Task: estimate the DFT-PBE result for scheelite-type LuVO4 in I41/a (remark: doubtful: it includes the strain energy of another functional's geometry).
Answer: formation energy -2.92 eV per atom

Q: What does PET-MAD-S 1.6+D3(BJ) (machine-learned potential) give for BiSbSe3 in R3m?
A: The formation energy is -0.37 eV per atom.

Task: estimate the MACE-MPA-0+D3(BJ) (machine-learned potential) result for a sheet of Sn3S2Se4 in Cm (1 layer).
Answer: formation energy -0.36 eV per atom

Task: estimate the DFT-PBEsol result for CuZn2ScS4 in I-42m.
Answer: formation energy -0.98 eV per atom

Task: estimate the PET-OMat-S (machine-learned potential) result for CGe7 in P-43m.
Answer: formation energy 0.29 eV per atom

Task: estimate the PBE+D4 result for a sheet of tetragonal BiOCl in P4/nmm (1 layer).
Answer: formation energy -1.37 eV per atom

Q: What does SevenNet-l3i5 (machine-learned potential) give for Co4Pd3 in C2/m?
A: The formation energy is 0.01 eV per atom.

Task: estimate the vdW-DF result for MoSn2S6 in C2/m.
Answer: formation energy -0.53 eV per atom

Task: estimate the PET-OMat-S (machine-learned potential) result for NbS3SeTe4W3 in Pm (remark: doubtful: it includes the strain energy of another functional's geometry).
Answer: formation energy -0.44 eV per atom

Task: estimate the PET-OMat-S (machine-learned potential) result for Al2In3N6Sc in P2/m.
Answer: formation energy -0.45 eV per atom

Q: What does WC give for a 2D slab of PtSSe2TeTi (remark: doubtful: it includes the strain energy of another functional's geometry)?
A: The formation energy is -0.66 eV per atom.

Task: estimate the DFT-PBEsol result for In2N4ScY in P2/m (remark: doubtful: it includes the strain energy of another functional's geometry).
Answer: formation energy -0.89 eV per atom

Task: estimate the MACE-MPA-0 (machine-learned potential) result for AlInSc2O6 in Cm.
Answer: formation energy -2.95 eV per atom

Q: What does r²SCAN+D3(BJ) give for ordered In0.5Al0.125Ga0.375P0.5As0.5 in P1 (remark: doubtful: it includes the strain energy of another functional's geometry)?
A: The formation energy is -0.42 eV per atom.

Task: estimate the LAK result for Cd4HgMgSe6 in Cm (remark: doubtful: it includes the strain energy of another functional's geometry).
Answer: formation energy -0.79 eV per atom

Q: What does PET-OMAD-S (machine-learned potential) give for In3Ga2P4As in R3m?
A: The formation energy is -0.23 eV per atom.

Measurements on TiP (P63/mmc) find a formation enthalpy of -283 kJ/mol (hexagonal, 298 K).
Q: What does DFT (LDA) give for TiP in P63/mmc (remark: doubtful: it includes the strain energy of another functional's geometry)?
A: The formation energy is -1.34 eV per atom.

Q: What does PBE+D3(BJ) give for LuTlAsCl in R3m?
A: The formation energy is -1.16 eV per atom.

As measured, RuSb2 (Pnnm) has a formation enthalpy of -50.39 kJ/mol, or -0.1741 eV/atom (powder, high-temperature direct synthesis calorimetry).
Q: What does DFT-PBE give for marcasite-type RuSb2?
A: The formation energy is -0.23 eV per atom.

Task: estimate the PET-OMAD-S (machine-learned potential) result for ordered CuCl0.5I0.5 in Pmc21.
Answer: formation energy -0.31 eV per atom

Task: estimate the PET-MAD-S 1.6 (machine-learned potential) result for Ir3Te2Se4 in Cm.
Answer: formation energy -0.38 eV per atom

Q: What does DFT-PBE give for O4Sb2Zn in P42/mbc?
A: The formation energy is -1.31 eV per atom.

Task: estimate the SevenNet-0 (machine-learned potential) result for Al2InO6Sc in R3.
Answer: formation energy -2.76 eV per atom

Task: estimate the optB86b-vdW result for ordered Zr0.5Ti0.5AsBr in P2/m (remark: doubtful: it includes the strain energy of another functional's geometry).
Answer: formation energy -0.91 eV per atom